Calculated properties

| Crystal | Space group | System | Theory | Result | experimental value |
|---|---|---|---|---|---|
| tetragonal Sr₃Fe₂O₅Br₂ | I4/mmm, No. 139 | uniaxial [001] strain of +1.5% | PBE+D3(BJ) | volume 16.6 Å³ per atom | unstrained Sr3Fe2O5Br2 (I4/mmm): volume 16.56 Å³/atom (diffraction) |
| ZrSnN₂Cl₂ | - | freestanding sheet, -2% in-plane biaxial strain | CHGNet 0.3.0 (machine-learned potential) | elastic strain energy 7.328 meV/atom; average in-plane stress σ2D (+ tensile, − compressive) -3.345 N/m | - |
| rhombohedral GaAl₄PAs₄ | R3m, No. 160 | - | BLYP | hole conductivity effective mass (directional harmonic mean) 0.218 m0 | - |
| CuAu-ordered Ga2PAs | P-4m2 | +1% biaxial strain in the (001) plane | HSE06@PBE | computed direct band gap 1.431 eV | GaP0.5As0.5 (alloy, F-43m): smallest direct gap 2.04 eV (polycrystal, 1e+17 carriers per cm³, 300 K, electroreflectance) |